{"compound": "Cd5S2SeTe2", "space_group": "#160", "method": "r2SCAN", "me* [mₑ]": 0.10}
{"compound": "Al2GaIn2P5", "space_group": "#8", "system": "-3% (001) biaxial strain", "method": "PBE", "calculated min. direct gap [eV]": 1.563}
{"compound": "wurtzite ZnS", "space_group": "P63mc", "system": "started as wurtzite", "method": "PBE", "remark": "doubtful: it includes the strain energy of another functional's geometry", "relative total energy (R3m phase taken as zero) [meV/atom]": 0.96}
{"compound": "MgCdHgTe3", "space_group": "P3m1", "method": "r2SCAN", "remark": "without LO-TO splitting", "highest phonon wavenumber at q = 0 (without LO–TO splitting) [cm-1]": 254}
{"compound": "SiGe", "space_group": "#156", "method": "PBE", "remark": "without LO-TO splitting", "highest phonon wavenumber at q = 0 (without LO–TO splitting) [cm-1]": 475, "measured": "Si0.5Ge0.5 (diamond-type random alloy, Fd-3m): highest zone-centre phonon = 490 cm⁻¹ (film, 300 K, Raman scattering)"}
{"compound": "CaMg2N2", "space_group": "P-3m1", "method": "r2SCAN", "θD from the mean sound velocity [K]": 741.3}
{"compound": "Cu2CaO2", "space_group": "#141", "system": "under an applied pressure of 15 GPa", "method": "PET-MAD-S 1.6+D3(BJ) (machine-learned potential)", "mean atomic volume [Å³/atom]": 11.2}
{"compound": "AgSbHf2O6", "space_group": "R3", "method": "CHGNet 0.3.0 (machine-learned potential)", "remark": "without LO-TO splitting", "highest phonon wavenumber at q = 0 (without LO–TO splitting) [cm-1]": 651}
{"compound": "rutile-type iridium dioxide", "method": "PBE", "DOS within ~0.2 eV of EF [states/eV per atom]": 0.510}
{"compound": "CuLu3S3Te2", "space_group": "#189", "system": "+3% (10-10) biaxial strain", "method": "PBE", "c-axis length [angstrom]": 4.430, "density [g/cc]": 4.665, "average distance from each atom to its closest neighbor [angstrom]": 2.492, "smallest first-neighbour distance of tellurium [angstrom]": 2.937, "longest Te–neighbour distance in the first coordination sphere [angstrom]": 2.970, "perpendicular strain ε⊥ along the (10-10) normal [%]": -3.766}
{"compound": "D023-ZrGa3", "space_group": "I4/mmm", "method": "PBEsol", "mean atomic volume [Å³/atom]": 16.7}
{"compound": "LiNa7O4", "space_group": "C2/m", "method": "MACE-MPA-0 (machine-learned potential)", "E_form [eV/atom]": -1.28}
{"compound": "GeSe (germanium monoselenide)", "system": "2D sheet", "method": "PW91", "remark": "doubtful", "me* [mₑ]": 0.20}
{"compound": "Co6B2Pb5", "space_group": "#189", "method": "PBE", "total magnetic moment per atom [μB/atom]": 0.00}
{"compound": "Mg2AsI", "space_group": "#156", "method": "GW (G₀W₀@PBE)", "calculated min. direct gap [eV]": 2.595}
{"compound": "Nb2LiKO6", "space_group": "#146", "system": "-2% (0001) biaxial strain", "method": "PBE", "calculated min. direct gap [eV]": 4.073}